Simulation summary

Crystal, Space group, Case, Method, Remark, Computed band gap [eV], observed
MgBePbGeAs₄, "C2, #5", -, HSE, -, 0.67, -
Tl₂MnSiS₄, "I4̄2m, #121", with the lattice vectors of Tl₂MnSiSe₄, HISS, -, 1.85, -
Mn₃CdO₄, "Pmmm, #47", -, PBEsol+DMFT, not the ground state, 1.99, -
Co₃Sn₄, "R3̄m, #166", with the lattice vectors of Rh₃Sn₄, GGA-PBEsol, -, 0.00, -
RbK2Tl3I6, C2/m, -, MS2, -, 3.37, -
Hf₅Ta, "P6̄2m, #189", -, DFT-LDA, -, 0.00, -
BaZrN₂, "I4̄2d, #122", -, r2SCANh, -, 3.26, "BaZrN2 (P4/nmm): band gap 1.97 eV (polycrystal, optical absorption edge)"
As₆S₂Te₇, "C2/m, #12", with the lattice vectors of Sb₆S₂Te₇, DFT-LDA, -, 0.16, -